Crystal, Space group, Case, Functional, Remark, Result, lab value
trigonal Al3AsSb2, "P3m1, no. 156", -1% biaxial strain in the (10-10) plane, PET-OMAD-S (machine-learned potential), -, cell volume per atom 27 Å^3/atom, -
InHgO, P4/mmm, -, MS2, -, calculated energy gap 0.0 eV, -
Mn3WO6, P-1, -, PBE+U, -, formation energy -2.1 eV per atom, -
Sb4Se3Te3, Pm, -2% uniaxial strain along [100], GLLB-SC, -, calculated energy gap 0.6 eV, unstrained Sb2Se1.5Te1.5 (alloy): optical gap 0.09 eV (optical properties)
SnGe8Si, Cm, -1.5% biaxial strain in the (001) plane, SevenNet-0 (machine-learned potential), -, strain energy 2.074 meV/atom; mean in-plane stress (negative in compression) -0.921 GPa, -
B2 nickel monoaluminide, -, -, DFT (PBE), -, electronic DOS in a window of about ±0.2 eV centered on the Fermi energy 0.422 states/eV per atom; Fermi-surface average of vF 7.313 10⁵ m/s; directionally averaged bare plasma frequency 7.227 eV; ρ × λ (directional average) 7.251 10⁻¹⁶ Ω m², -
L12-ordered Fe3Pd, -, "at 3 GPa, started as Pm-3m", LAK, -, electronic DOS in a window of about ±0.2 eV centered on the Fermi energy 0.872 states/eV per atom; Fermi-surface average of vF 3.134 10⁵ m/s; spin polarization near the Fermi level -72.83 %; largest atomic spin magnetic moment 3.060 Bohr magnetons, -
NaSbSeTe, -, "ultrathin sheet, +2.4% uniaxial strain along a shortest lattice vector, other dimensions held", r²SCAN+D3(BJ), -, valence band maximum below the vacuum level 4.9 eV, -
tetragonal SrTiO3, I4/mcm, -, LAK, -, calculated smallest direct gap 2.505 eV, "band gap 3.26 eV (perovskite, single crystal, 3 K, optical absorption)"
LaAgSTe, P21/c, -, SevenNet-0+D3(BJ) (machine-learned potential), -, cell volume per atom 24 Å^3/atom, -
NbOBrI, -, sheet, r2SCAN meta-GGA, -, valence band maximum below the vacuum level 5.6 eV, -
orthorhombic magnesium cadmium oxide (Mg2Cd3O5), "Imm2, no. 44", -, DFT (PBEsol), -, electron band mass 0.16 m₀, -
In2Sb2STe5, -, "ultrathin sheet, on the lattice of Bi2Sb2STe5", HSE06@PBE, doubtful, electron affinity 4.8 eV, -
Ti3Ru5, Im-3m, -, SevenNet-l3i5 (machine-learned potential), -, aggregate compressional wave velocity VP 6.067 km s⁻¹; polycrystalline transverse sound velocity 2.707 km s⁻¹; Debye temperature from elastic wave velocities 372.5 K, -
monoclinic YInB2N4, "Cm, no. 8", -, r2SCAN meta-GGA, -, formation energy -0.6 eV per atom, -
hexagonal lanthanum platinum boride (LaPt3B), "P6/mmm, no. 191", -1.6% biaxial strain in the (0001) plane, DFT (PBEsol), -, cell volume per atom 17 Å^3/atom, -
Cu2SnO4, Fd-3m, -, DFT (PBE), -, electronic DOS in a window of about ±0.4 eV centered on the Fermi energy 0.574 states/eV per atom; spin polarization near the Fermi level -75.83 %; largest atomic spin magnetic moment 0.630 Bohr magnetons, -
SnGeTe2, Pmn21, +1.6% biaxial strain in the (010) plane, rVV10, -, cell volume per atom 33 Å^3/atom, -
KLaTi2O6, Fm-3m, on the lattice of KLaHf2O6, MACE-MPA-0 (machine-learned potential), -, aggregate compressional wave velocity VP 6.278 km s⁻¹; polycrystalline transverse sound velocity 3.807 km s⁻¹; Debye temperature from elastic wave velocities 519.4 K, -
orthorhombic molybdenum rhenium sulfide (Mo3ReS8), "Imm2, no. 44", -1% biaxial strain in the (010) plane, vdW-DF, -, electronic DOS in a window of about ±0.4 eV centered on the Fermi energy 0.266 states/eV per atom; strain energy 2.030 meV/atom; mean in-plane stress (negative in compression) -1.697 GPa, -
rhombohedral MgMn5O7F, "R3m, no. 160", -, PBE+U, -, largest atomic spin magnetic moment 4.620 Bohr magnetons, -
MgSnBi2, R3m, -, r2SCAN meta-GGA, -, calculated energy gap 0.0 eV, -
SnC2O6, C2, -, DFT (PBEsol), -, crystallographic density Dx 4.456 g/cm^3; average distance from each atom to its closest neighbor 1.446 Å; cell length a 8.640 Å; b-axis lattice constant 4.081 Å; c lattice constant 5.048 Å; lattice parameter β (conventional cell) 91.24 degrees, -
trigonal LiCrPBr, "P3m1, no. 156", +3% biaxial strain in the (0001) plane, HSE06 hybrid DFT, -, calculated energy gap 1.1 eV, -
calcite lutetium borate, "R-3c, no. 167", -2% biaxial strain in the (0001) plane, DFT (PBEsol), -, electron band mass 0.49 m₀, -
monoclinic Ga3P2N, "Cc, no. 9", -2.4% uniaxial strain along [010], DFT (PBE), -, distance from phosphorus to the furthest atom in its first coordination sphere 2.411 Å; strain averaged over the two transverse directions 0.576 %, -
orthorhombic cesium iron sulfide (CsFeS2), "Immm, no. 71", +3% biaxial strain in the (001) plane, DFT (PBEsol), -, magnetic moment 0.0 μB per atom, -
tetragonal nickel thallium oxide (Ni3TlO4), "I4/m, no. 87", -, PBE+U, -, cell length a 6.723 Å; c lattice constant 9.442 Å, -
tetragonal strontium hafnium ruthenium oxide (Sr2HfRuO6), "I4/m, no. 87", -, SCAN, -, magnetic moment 0.2 μB per atom, -
Cu3Au-type Pt3Zn, -, -, r2SCAN meta-GGA, -, electronic DOS in a window of about ±0.2 eV centered on the Fermi energy 0.909 states/eV per atom, -
tetragonal intermetallic TiWPtAl, "P4mm, no. 99", -, DFT (PBEsol), -, "electronic DOS in a window of about ±0.2 eV centered on the Fermi energy 0.766 states/eV per atom; Fermi-surface average of vF 3.491 10⁵ m/s; directionally averaged bare plasma frequency 4.357 eV; unscreened plasma energy in the basal plane 4.995 eV; bare c-axis plasma frequency ωp,c 2.656 eV; product of resistivity and electron mean free path in the ab plane 8.317 10⁻¹⁶ Ω m²", -
hexagonal octalithium silicate, "P63cm, no. 185", +4.5% shear strain between [11-20] and [1-100], PET-OMAD-S+D3(BJ) (machine-learned potential), -, strain energy 3.076 meV/atom; shear component of the stress tensor 2.550 GPa, -